Compound & Symmetry & Case & Method & Remark & Result & observed \\
\hline
Ga4AlSb5 & Imm2 & - & r²SCAN & - & volumetric mass density 5.243 g cm⁻³; mean nearest-neighbor separation 2.657 Å; lattice constant a 4.346 Å; lattice parameter b 21.72 Å; cell length c 6.139 Å; Sb-site bond length averaged over the 4 nearest neighbours 2.660 Å & - \\
tetragonal As₂GaIn & I-42d & - & GGA-PBEsol & - & heat of formation -0.25 eV per atom & - \\
trigonal F₆InSbV & P3 & +2% biaxial strain in the (0001) plane & LDA+U & - & maximum site-projected spin moment 2.617 Bohr magnetons & - \\
hexagonal Ga2S3 & P61 & -2% biaxial strain in the (0001) plane & GGA-PBEsol & - & theoretical bandgap 1.75 eV & unstrained Ga2S3 (Cc): band gap 3.2 eV \\
orthorhombic Ba₄Se₃Te & Pmmm & - & LDA & doubtful: it includes the strain energy of another functional's geometry & heat of formation -1.96 eV per atom & - \\
tetragonal AgCd₂GaTe₄ & I-42m & +1% biaxial strain in the (001) plane, other dimensions held & MS1 & - & strain energy 1.663 meV atom⁻¹; mean in-plane normal stress in the tension-positive convention 0.862 GPa & - \\
cinnabar (mercuric sulfide) & - & - & HSE06+D3 & - & cell volume per atom 25.4 Å^3/atom & volume 23.55 Å³/atom (diffraction) \\
Al3Sn & Pm-3m & - & LDA & - & cell volume per atom 18.4 Å^3/atom & - \\
tetragonal AsLiN₂ & I-42d & - & r²SCAN & - & cell volume per atom 10.8 Å^3/atom & - \\
orthorhombic Br₄GeNa₂ & Cmmm & - & r²SCAN & doubtful & directionally averaged hole effective mass (harmonic mean) 1.539 m₀ & - \\
Ge3Si2C & P3m1 & - & SCAN & - & N(E) within ~0.2 eV of E_F 0.068 states/eV per atom & - \\
orthorhombic Ce₂CuO₄ & Cmce & - & r²SCAN & - & theoretical bandgap 0.00 eV & - \\
trigonal Cd₂Hg₂SSe₃ & P3m1 & - & GGA-PBEsol & - & cell volume per atom 27.8 Å^3/atom & - \\
tetragonal PbSi₅Sn₂ & P-42m & -1.5% uniaxial strain along [001] & r²SCAN+SOC & - & cell volume per atom 25.5 Å^3/atom & - \\
wurtzite aluminum arsenide & - & +1.2% uniaxial strain along [0001] & GFN1-xTB (tight binding) & - & cell volume per atom 21.8 Å^3/atom & unstrained AlAs (F-43m): volume 22.67 Å³/atom (diffraction) \\
tetragonal AsO₂SbSc₂Zn₂ & P4mm & - & r²SCAN+rVV10 & - & cell volume per atom 16.4 Å^3/atom & - \\